Calculated properties

DFT (r2SCAN) run on SrAu2O4 (I41/a, No. 88) finished: cell parameter a = 6.220 Å, c-axis length = 10.21 Å [expt.: a = 6.183, c = 10.17 Å (powder X-ray diffraction)]
DFT (PBEsol) run on W2MoS6, neutral Mo antisite on the S site (next to 2 Mo and 1 W) in a sheet, 27-atom cell (remark: doubtful) finished: IP = 5.13 eV